Calculations on Sn3Ge3Se2S2Te2 (space group Cm) with DFT-r2SCAN (remark: doubtful: it includes the strain energy of another functional's geometry) yield an enthalpy of formation of -0.21 eV/atom.
With PET-MAD-S 1.6 (machine-learned potential), we obtain for In-site Cd (site 2 of 2) in In2GaP3 (space group P21) (1 in 8) a substitution energy of 0.85 eV.
Calculations on a neutral Ga vacancy in GaAl7N8 (space group Amm2) (64-atom cell, from the pure elements) with DFT-r2SCAN yield a formation energy of 6.44 eV.
Calculations on Sb substituting for P in hexagonal BiPO4 (space group P3121) (1 in 6) with r2SCAN+D3(BJ) yield a substitution energy of 5.37 eV.
With DFT-HSE06, we obtain for MgAl2B6 (space group P6/mmm) a mean density of states in a window of roughly ±0.2 eV centred on EF of 0.079 states/eV per atom.
With DFT-PBEsol, we obtain for the (0001) surface of Ca3Mg4 (space group P63/m) (5.4 Å film) a calculated electronic band gap of 0.00 eV.
With r2SCAN+SOC, we obtain for Si-site Al (next to 6 Sc and 3 Zr) in ScZrSi (space group P31m) (1 in 18) a substitution energy of 1.63 eV.
Calculations on the (100) surface of BaLaAu4 (space group I-4m2) (8.4 Å film) with DFT-PBEsol yield a γ_surf of 0.83 J/m^2.
Calculations on the (001) surface of HfSn2GeO8 (space group Immm) (10.0 Å film) with mBEEF (remark: doubtful: it includes the strain energy of another functional's geometry) yield a γ_surf of 1.18 J/m^2.
Calculations on Bi-site As in YbAgBi (space group P63mc) (1 in 12) with DFT-r2SCAN yield a substitution energy of -0.51 eV.
Calculations on the (100) surface of KFeAgF6 (space group C2) (11.8 Å film) with DFT-HSE06 yield a net magnetization of 0.44 μB/atom.
Calculations on the (101) surface of CaY4Rh5 (space group P4/mmm) (10.0 Å film) with DFT (LDA) yield an E_vac − EF of 3.46 eV.
With DFT-HSE06, we obtain for the (100) surface of HfCo4As2 (space group P42/mnm) (7.0 Å film) (remark: doubtful) an E_vac − EF of 4.65 eV.
Calculations on the (010) surface of ScBi2S4Cl (space group C2/m) (9.8 Å film) with DFT-HSE06 yield a calculated smallest direct gap of 1.831 eV.
With DFT-r2SCAN, we obtain for a neutral Ta-on-Ru antisite defect (site 3 of 3) in Ta5NbW3Ru3 (space group Pm) (24-atom cell) an average displacement of first-nearest-neighbor atoms away from the defect site of 0.016 Å and a largest displacement of a host atom of 0.034 Å.
With MACE-MPA-0 (machine-learned potential), we obtain for the (010) surface of GaAl2P2Sb (space group Cm) (10.0 Å film) a γ_surf of 0.62 J/m^2.
Calculations on the (110) surface of VCo3Ga2 (space group P4/mmm) (3.8 Å film) with PBEsol+DMFT yield a calculated electronic band gap of 0.00 eV.
With LAK, we obtain for a neutral Si-on-Ge antisite defect (site 5 of 5) in Ge3Si (space group C2) (24-atom cell, Ge-rich) (remark: doubtful: it includes the strain energy of another functional's geometry) a formation energy of -1.11 eV.
Calculations on Nb-site Sb (5-fold site) in Ba2Nb5O9 (space group P4/mmm) (1 in 10) with HISS yield a mean density of states in a window of roughly ±0.4 eV centred on EF of 0.144 states/eV per atom.
Calculations on the (110) surface of Ta5W4Cu (space group P4/mmm) (9.1 Å film) with r2SCAN+SOC yield a γ_surf of 2.92 J/m^2.
Calculations on the (010) surface of InAuNiSn (space group C2/m) (4.1 Å film) with r2SCAN+rVV10 yield an E_vac − EF of 4.50 eV.
With DFT-r2SCAN, we obtain for the (010) surface of Ti3C2N (space group Immm) (8.5 Å film) a mean density of states in a window of roughly ±0.2 eV centred on EF of 0.203 states/eV per atom.
Calculations on Co2InAg3Cu4 (space group Amm2) with DFT-PBEsol yield a mean bond length at the In site for 12-fold coordination of 2.829 Å.
With DFT (LDA), we obtain for the (11-20) surface of anti-CdCl2-type diyttrium carbide (7.1 Å film) an E_vac − EF of 2.94 eV. Experimentally, Y2C (R-3m) has a work function of 2.9 eV (polycrystal, photoelectron spectroscopy).
With DFT-r2SCAN, we obtain for Mg3CuAl3Ge2 (space group P31m) an a of 6.678 Å and a c of 4.018 Å.
Calculations on Ni5Al2Ge (space group C2/m) with optB86b-vdW yield a mean density of states in a window of roughly ±0.4 eV centred on EF of 0.574 states/eV per atom.
Calculations on the (101) surface of HfAgGe2 (space group P4/nmm) (7.1 Å film) with r2SCAN+rVV10 yield an E_vac − EF of 4.90 eV.
With rev-vdW-DF2, we obtain for Hf2Sn3S9Se (space group Cm) a calculated electronic band gap of 0.64 eV.
Calculations on a (100) film of ZrAu2 (about 7 Å thick, with Ag for the outermost Au) with DFT-HSE06 yield an E_vac − EF of 3.69 eV.
With WC, we obtain for a neutral Pd vacancy (11-fold site) in Pd5CuAs (space group P4/mmm) (28-atom cell, from the pure elements) (remark: doubtful: it includes the strain energy of another functional's geometry) a formation energy of 1.27 eV.
With DFT-HSE06, we obtain for the (010) surface of CsZnAs (space group C2/m) (4.2 Å film) an ionisation energy of 3.37 eV.
Calculations on the (001) surface of rock salt cerium monoxide (9.8 Å film) with DFT-HSE06 yield a calculated electronic band gap of 0.00 eV.